Computed values

rev-vdW-DF2 run on Cd2SSe (Amm2) finished: V/N = 23.6 Å^3/atom
MACE-MPA-0 (machine-learned potential) run on Co6ScAsP3 (P-6m2) finished: ΔHf = -0.68 eV/atom
r²SCAN run on CaMgBiF (P4/nmm) finished: ΔHf = -1.93 eV/atom
PET-MAD-S 1.6 (machine-learned potential) run on ordered CuBr0.75Cl0.25 (Pm-3m) finished: isotropic aggregate VP = 3.659 km s⁻¹, polycrystalline transverse sound velocity = 1.305 km s⁻¹, Debye temperature from elastic constants = 167.3 K
PBEsol run on GaAlAs2 (Cm), Cm order (remark: doubtful: it includes the strain energy of another functional's geometry) finished: ΔHf = -0.36 eV/atom
rev-vdW-DF2 run on WMo3S2Se6 (Cm), -3% biaxial strain in the (100) plane finished: calculated smallest direct gap = 1.128 eV
PET-OMat-S (machine-learned potential) run on CdMg3S2Se2 (Cmm2) finished: ΔHf = -1.15 eV/atom
r²SCAN run on PtO2, 2D slab finished: ionisation energy = 7.32 eV
LDA run on CaSrSn2O6 (P4/mmm) finished: V/N = 13.0 Å^3/atom
HSE06@PBE run on ordered W0.5Mo0.5Se0.25Te1.75 (P3m1), biaxial ε∥ = -3%, (0001) plane finished: calculated band gap = 0.88 eV
GW (G0W0@PBEsol) run on V2BiYO8 (I-4m2) finished: calculated smallest direct gap = 4.735 eV; vs expt.: Bi0.5Y0.5VO4 (alloy, I41/amd): band gap = 2.7 eV (diffuse reflectance onset)
PET-OMAD-S (machine-learned potential) run on Nb4TaN5 (P-6m2), +1% uniaxial strain along [0001] finished: V/N = 10.7 Å^3/atom
PET-MAD-S 1.6 (machine-learned potential) run on SnCuAg2 (P21/m), biaxial ε∥ = +2%, (001) plane finished: E_strained − E_unstrained = 2.388 meV atom⁻¹, mean biaxial stress (tension positive) = 1.165 GPa
GFN1-xTB (tight binding) run on TiO2-II, biaxial ε∥ = +1%, (010) plane finished: V/N = 9.3 Å^3/atom; vs expt.: unstrained TiO2 (P42/mnm): volume = 10.38 Å³/atom (diffraction)
PBE+U run on Rb2Li3VO4 (Ibam) finished: magnetic moment per atom = 0.20 Bohr magnetons per atom
PBE run on RuTiW2O8 (Pm) finished: shortest W–neighbor distance in the first coordination shell = 1.854 Å, maximum first-shell bond length around tungsten = 2.081 Å
LDA run on ordered In0.75Ga0.25Te (I422) (remark: doubtful: the gap is so narrow that the bands may be crossed or inverted) finished: calculated band gap = 0.03 eV
PBE+D3(BJ) run on AgLuSeTe (R3m) finished: calculated band gap = 1.00 eV
PBEsol run on SnSi5 (P3m1) finished: bulk modulus B0 = 79 GPa
PBEsol run on CeAuSn (P63mc) (remark: doubtful) finished: DOS near EF (about ±0.2 eV) = 2.053 states/eV per atom
PBE run on ordered Ge0.1Si0.9 (Cm) finished: average Ge-site bond length (4 nearest neighbors) = 2.419 Å
PBEsol run on ordered Mg0.25Cd0.25Zn0.5Te (Pm) finished: lowest Γ-point phonon frequency excluding acoustic modes (imaginary reported as negative) = 29.10 1/cm
PBEsol run on ordered MgS0.5Te0.5 (P3m1), biaxial ε∥ = -2%, (11-20) plane finished: calculated smallest direct gap = 1.438 eV
PBE run on GaInO3 (R3c), (11-20) in-plane biaxial strain of +3%, no out-of-plane cell relaxation finished: average nearest-neighbor distance = 2.013 Å, shortest O–neighbor distance in the first coordination shell = 1.962 Å, maximum first-shell bond length around oxygen = 2.294 Å